Computed values

| formula | space group | case | method | remark | result | expt. |
|---|---|---|---|---|---|---|
| orthorhombic InAlAsSb | Pmn2_1 | (110) surface plane, 7.5 Å film | DFT-LDA | - | electron affinity χ 3.9 eV | - |
| rhombohedral V3Cr4 | R-3 | point defect Ta_V, 1 in 12 | r²SCAN | - | substitution energy E_sub 0.5 eV | - |
| CsYbS2 | R-3m | - | HSE | - | cell length a 4.012 Å; lattice constant c 24.02 Å | a = 4.022, c = 23.914 Å |
| Sr3Fe2SnO9 | P-3 | neutral Sr vacancy (site 2 of 2), 45-atom cell | vdW-DF-cx | - | average DOS within approximately ±0.4 eV of the Fermi level 0.265 states/eV per atom; spin polarisation of the electronic states near the Fermi level -7.91 %; net μ_spin per cell 21.75 μB; largest single-site spin moment (m_max) 3.205 μB | - |
| Co4Ni | C2/m | - | MEAM (force field) | - | bulk modulus 203 GPa | - |
| monoclinic LaCoN3 | C2/m | (010) surface plane, 8.0 Å film | HISS | - | theoretical direct band gap 1.544 eV | - |
| cubic Ta3Ni | Pm-3n | point defect Au_Ni, 1 in 8 | GGA-PBEsol | - | average DOS within approximately ±0.4 eV of the Fermi level 1.040 states/eV per atom | - |
| orthorhombic Rh5GaS8 | F222 | point defect Se_S (next to 1 Ga and 3 Rh), 1 in 16 | r²SCAN | - | substitution energy E_sub 0.4 eV | - |
| orthorhombic MgAlNO | Pca2_1 | point defect Ca_Mg, 1 in 8 | DFT-LDA | - | theoretical max. energy gap near E_F 2.861 eV; theoretical energy separation between the highest filled and lowest empty states 2.861 eV | - |
| 2H-molybdenum(IV) selenide | P6_3/mmc | point defect Ca_Mo, 5.56% Ca | DFT-LDA | doubtful: the moment doesn't fit the electron count, so bands are partly filled on this k-mesh | net μ_spin per cell 1.443 μB; largest single-site spin moment (m_max) 0.161 μB | - |
| tetragonal MnAu5Al | P4/mmm | - | GGA-PBEsol | - | average DOS within approximately ±0.4 eV of the Fermi level 0.380 states/eV per atom; largest single-site spin moment (m_max) 4.223 μB | - |
| hexagonal Ti5NiSb3 | P6_3/mcm | point defect Zr_Ti (8-fold site), 1 in 20 | GGA-PBEsol | - | substitution energy E_sub 0.0 eV | - |
| tetragonal InGaAl2N4 | I-4 | point defect In_Ga×, 32-atom cell, from the pure elements | MACE-MPA-0 (machine-learned potential) | - | formation enthalpy 1.3 eV | - |
| cubic Ti3Mo | Fm-3m | - | MN15-L | doubtful | average DOS within approximately ±0.4 eV of the Fermi level 0.768 states/eV per atom; spin polarisation of the electronic states near the Fermi level 18.57 %; largest single-site spin moment (m_max) 1.453 μB | - |
| LaCdInGaAl4 | P4mm | - | rSCAN | - | average DOS within approximately ±0.4 eV of the Fermi level 0.342 states/eV per atom | - |
| tetragonal BFN | P4/mmm | point defect Fe_Nb×, 40-atom cell | GGA-PBEsol | not the ground state | average DOS within approximately ±0.4 eV of the Fermi level 0.236 states/eV per atom; spin polarisation of the electronic states near the Fermi level -55.32 %; net μ_spin per cell 18.74 μB; largest single-site spin moment (m_max) 3.525 μB | - |
| monoclinic NiPt | C2/m | point defect V_Ni× (next to 4 Ni and 8 Pt), 32-atom cell, Ni-rich | r²SCAN | - | formation enthalpy 1.3 eV | - |
| trigonal CsC | P31m | point defect V_Cs× (site 1 of 2), 36-atom cell | GGA-PBEsol | doubtful: the moment doesn't fit the electron count, so bands are partly filled on this k-mesh | theoretical max. energy gap near E_F 2.929 eV; theoretical energy separation between the highest filled and lowest empty states 0.000 eV | - |
| orthorhombic Sn2Ge3C | Imm2 | (100) surface plane, 9.7 Å film | GGA-PBEsol | - | theoretical bandgap 0.0 eV | - |
| orthorhombic Sc2Cu2Sn | Cmmm | (110) surface plane, 7.9 Å film | r²SCAN+SOC | - | specific surface energy 1.6 J/m2 | - |
| orthorhombic CaAg2GeF8 | Cmmm | (010) surface plane, 3.8 Å film | HISS | - | IP 8.5 eV | - |
| cubic platinum(IV) sulfide | Fd-3m | (001) surface plane, 12.5 Å film | GGA-PBEsol | - | specific surface energy 0.9 J/m2 | - |
| trigonal Co5Ni2Ge4 | P3m1 | point defect V_Ni× (14-fold site), 33-atom cell, from the pure elements | SevenNet-l3i5 (machine-learned potential) | - | formation enthalpy 1.2 eV | - |
| tetragonal copper(II) aluminate | I4_1/amd | - | DFT-LDA | - | average DOS within approximately ±0.4 eV of the Fermi level 0.719 states/eV per atom; largest single-site spin moment (m_max) 0.000 μB | - |
| SrZrSe3 | Pnma | (010) surface, 5.9 Å film | r²SCAN | - | theoretical bandgap 1.8 eV | - |
| orthorhombic Zr3Ti3Ta2N2 | Fmmm | - | HSE | - | ΔH_f -0.7 eV/atom | - |
| monoclinic Ga5Al3P6As2 | Cm | - | HSE | - | theoretical max. energy gap near E_F 2.203 eV; theoretical energy separation between the highest filled and lowest empty states 2.203 eV | - |
| monoclinic Hf2Zr3TiN6 | C2/m | vanadium atom occupying a Hf lattice site, 1 in 6 | r²SCAN+rVV10 | doubtful | net μ_spin per cell 1.209 μB | - |
| monoclinic RbAgGaF6 | C2 | - | HSE | - | theoretical bandgap 0.0 eV | - |
| tetragonal SnCd2HgS4 | I-4 | - | PET-OMAD-S (machine-learned potential) | doubtful: the cell and its end members may not have kept one structure | enthalpy of mixing ΔH_mix from the I-42m end members SnHg3S4 and SnCd3S4 1.991 meV per atom | - |
| rhombohedral calcium diiodide | R-3m | point defect V_I×, 36-atom cell, I-rich | rVV10 | - | formation enthalpy 4.0 eV | - |
| tetragonal HfTi4N5 | I4/mmm | (110) surface plane, 4.3 Å film | GGA-PBEsol | doubtful | average DOS within approximately ±0.2 eV of the Fermi level 0.523 states/eV per atom | - |